DFT results

Compound  Symmetry  System  experiment  Functional  Remark  Volume [Å³ per atom]
ZrRuIrSi2  I-4m2, #119  -  -  SevenNet-0 (machine-learned potential)  -  15.7
SnMg3O4  P-4m2, #115  -  -  r2SCAN  -  13.5
Rb3RhH6  Fm-3m, #225  -  -  r2SCAN  -  16.4
ramsdellite TiO2  -  ε_biax = +2.4% in the (100) plane  unstrained TiO2 (Pnma): volume = 11.43 Å³/atom (diffraction)  HSE06  -  11.7
ScSbO4  Cmmm, #65  ε_biax = -3% in the (010) plane  -  r2SCAN  -  11.3
GaSnSe3  P-31m, #162  ε_biax = -0.75% in the (0001) plane  -  HSE06+D3(BJ)  -  24.2
NiS  R-3m, #166  -  NiS (R3m): volume = 13.96 Å³/atom (diffraction)  optB86b-vdW  -  15.7
Sc2AlN3  Immm, #71  under uniaxial strain of +1.2% in the [010] direction  -  HSE06  -  10.5
LaCd2  P6/mmm  -  -  PBEsol  -  25.3
Ta2V3Ge  R-3m, #166  -  -  r2SCAN  -  14.9
Ir2NiGa  P4/mmm, #123  -  -  OFR2  -  12.9
Sn3SeS5  P3m1, #156  -  -  rVV10  -  24.1
Sr3PbSe4  P4/mmm, #123  ε_biax = +1% in the (001) plane  -  PBEsol  -  30.0
Y2AgPt5P2  I4mm, #107  -  -  r2SCAN  -  17.6
kesterite BeCu2SnS4  -  -  -  PBEsol  -  18.0
LaZrTaO6  P42nm, #102  -  -  PBEsol  -  13.8
HfMnCu3Zn  R3m, #160  -  -  MACE-MPA-0 (machine-learned potential)  not the ground state  14.1
PtPdSe4  C2/m  -1.5% biaxial strain in the (100) plane  -  HSE06+D3(BJ)  -  18.6
CaZn2SiGe  Cmcm, #63  -  -  r2SCAN  -  18.5
Pd4AuSn  C2/m, #12  under uniaxial strain of +1.5% in the [001] direction  -  HSE06  -  16.1
ordered Sn0.4Si0.6  R-3m, #166  -  -  PET-OMAD-S (machine-learned potential)  -  25.4
Ba4P2O  Cmce, #64  ε_biax = -0.5% in the (001) plane  -  r2SCAN+SOC  -  31.7
InAl3P2Sb2  R3m, #160  ε_biax = +1.5% in the (0001) plane  -  PBEsol+D3(BJ)+SOC  -  25.6
Ga2PN  P4/mmm, #123  -  -  GAM  -  13.8
thortveitite-type Lu2Si2O7  -  -  volume = 12.51 Å³/atom (293 K, diffraction)  HISS  -  12.5
Rh2CdPb3  Fmmm, #69  -  -  PBEsol  -  22.9
PdTe2  P-3m1  -1.5% uniaxial strain along [0001]  unstrained PdTe2 (P-3m1): volume = 23.90 Å³/atom (113 K, diffraction)  AM05  -  24.2
IrOCl  P3m1, #156  -  -  LDA  doubtful: it relaxed to a cell whose proportions differ from the given one's by over 8%  13.6
Li2PbGeS3Se  Cm  -1% biaxial strain in the (010) plane  -  r2SCAN  -  21.5
Rh5Zn  Cmmm, #65  -  -  r2SCAN+SOC  -  13.7
InGa5PAs5  P3m1, #156  -  -  r2SCAN  -  23.2
AsF3  Ama2, #40  -  -  MACE-MPA-0+D3(BJ) (machine-learned potential)  doubtful: it relaxed to a cell whose proportions differ from the given one's by over 8%  18.1